Simulation summary

Crystal & Space group & experiment & Theory & Remark & Formation energy per atom [eV per atom] \\
\hline
CoMoNiSi3 & Pm & - & WC & doubtful: it includes the strain energy of another functional's geometry & -0.35 \\
Mn3Ni4Pt & Cmmm & - & WC & doubtful: it includes the strain energy of another functional's geometry & -0.08 \\
Bi2SeTe2 & P21/m & Bi2SeTe2 (R-3m): formation enthalpy = -101.6 kJ/mol, or -0.2106 eV/atom (powder, 298 K, EMF of concentration cells) & LAK & doubtful: it includes the strain energy of another functional's geometry & -0.13 \\
Mo3PtSe4Te4 & R3m & - & GGA-PBEsol & - & -0.40 \\
AgBa2O6Sb & I4/m & - & PBEsol+D3(BJ) & - & -1.95 \\
Cu2P2Sn & P-3m1 & - & HSE06 hybrid DFT & doubtful: it includes the strain energy of another functional's geometry & 0.02 \\
La3Pd & Cmcm & - & r2SCAN+SOC & - & -0.42 \\
S3SrY2 & P-3m1 & - & r2SCAN+SOC & doubtful: it includes the strain energy of another functional's geometry & -2.35 \\
Pd7Al3 & C2/m & - & r2SCAN meta-GGA & - & -0.77 \\
CaTi2O5 & P-1 & - & MACE-MPA-0+D3(BJ) (machine-learned potential) & - & -3.29 \\
Sc2Al3Ge2 & C2/m & - & r2SCAN meta-GGA & - & -0.53 \\
Ti2Ge & I4/mmm & - & HSE06 hybrid DFT & doubtful: it includes the strain energy of another functional's geometry & -0.62 \\
Nb2O7Sr2 & Cmcm & - & GGA-PBEsol & - & -3.05 \\
GaAl3As2Sb2 & Cm & - & MS2 & doubtful: it includes the strain energy of another functional's geometry & -0.34 \\
Ag4GeHg2S2SiTe6 & Cm & - & r2SCAN meta-GGA & - & -0.18 \\
BaSSe2 & P-421m & - & r2SCAN meta-GGA & - & -1.22 \\
Al2CFe2La2 & C2/m & - & MACE-MPA-0 (machine-learned potential) & doubtful: it relaxed to a cell whose proportions differ from the given one's by over 8% & -0.31 \\
Ag2SSnTe2 & Cmc21 & - & r2SCAN+D3(BJ) & - & -0.18 \\
Cr3Pd2V3 & R32 & - & SevenNet-0 (machine-learned potential) & - & -0.07 \\
H4PdRb2 & I4/mmm & - & r2SCAN meta-GGA & - & -0.35 \\
Co2Fe3Ni2 & R3m & - & DFT-LDA & doubtful: it includes the strain energy of another functional's geometry & 0.11 \\
Cd3Hg4S6Te4Zn3 & Cm & - & SevenNet-0 (machine-learned potential) & - & -0.39 \\
AgTaSeS2 & Cmcm & - & MS-PBEl & doubtful: it includes the strain energy of another functional's geometry & -0.52 \\
AlCoLa2O6 & R-3 & - & HSE06 hybrid DFT & - & -2.97 \\